DFT results

GGA-PBEsol run on Rb2PdS2 (space group Cmc21) (remark: doubtful) finished: orientationally averaged effective hole mass (harmonic average) = 1.725 mₑ
r²SCAN+rVV10 run on Sn2GeCdSe4 (space group #6) finished: average Cd-site bond length (4 nearest neighbors) = 2.749 Å
r2SCAN meta-GGA run on MnRh2Cd4 (space group #123) finished: total magnetic moment per atom = 0.0 μ_B/atom
BLYP+U run on ZnCdMnNbO6 (space group #1), FM ordering finished: largest atomic spin magnetic moment = 3.823 μ_B
WC run on CuAl2-type FeSn2 finished: electronic DOS in a window of about ±0.2 eV centered on the Fermi energy = 0.523 states/eV per atom, electron spin polarization in an energy window around EF = -22.93 %, largest atomic spin magnetic moment = 1.559 μ_B; vs experiment: ordered moment 1.64 μB (C16 (CuAl2 type), for Fe, 5 K)
r2SCAN meta-GGA run on CsGaCdCl6 (space group #149) finished: V/N = 32 Å³ per atom
HSE06 hybrid DFT run on CdSnP2 chalcopyrite, -3% (001) biaxial strain finished: calculated Eg = 1.3 eV; vs experiment: unstrained CdSnP2 (I-42d): band gap 1.17 eV
MACE-MPA-0 (machine-learned potential) run on CdGeAs2 (space group #40) finished: GH = 12.36 GPa, modulus of elasticity (Hill average) = 34.11 GPa, Poisson's ratio (Hill) = 0.380, polycrystalline longitudinal elastic wave velocity vl = 3.519 km/s, vt (polycrystal) = 1.550 km/s, elastic Debye temperature θD = 173.6 K; vs experiment: CdGeAs2 (I-42d): shear modulus 28 GPa, Young's modulus 74 GPa, Poisson's ratio 0.315, longitudinal speed of sound 3.78 km/s; CdGeAs2 (chalcopyrite, I-42d): Debye temperature 240.9 K (calorimetric, extrapolated to 0 K)
HSE06 hybrid DFT run on La3Ag2NiGa2Sn (space group Amm2) finished: calculated Eg = 0.0 eV
HSE06 hybrid DFT run on Cs4Ca2Cl4IBr3 (space group Amm2), +0.5% uniaxial strain along [010] finished: calculated Eg = 5.5 eV
HSE03 run on C6N4 (space group #14), under an applied pressure of 4 GPa finished: calculated Eg = 2.6 eV
r2SCAN meta-GGA run on Tl3WO3F3 (space group R3), at 8 GPa finished: calculated minimum direct band gap = 3.112 eV
GGA-PBEsol run on CuAl4MnSe8 (space group #160) finished: total magnetic moment per atom = 0.3 μ_B/atom
r²SCAN0 run on KCuC2 (space group P4/mmm) finished: calculated minimum direct band gap = 3.893 eV, median optical excitation energy = 6.921 eV
PET-OMat-S (machine-learned potential) run on MgZn2InGaO6 (space group #6), (001) in-plane biaxial strain of +1.5%, no out-of-plane cell relaxation finished: strain energy = 5.590 meV/atom, mean in-plane stress σ∥ (positive = tensile) = 4.667 GPa
r²SCAN+D3(BJ) run on GeH3F2NOS (space group #2), under an applied pressure of 0.5 GPa (remark: doubtful) finished: orientationally averaged effective hole mass (harmonic average) = 4.571 mₑ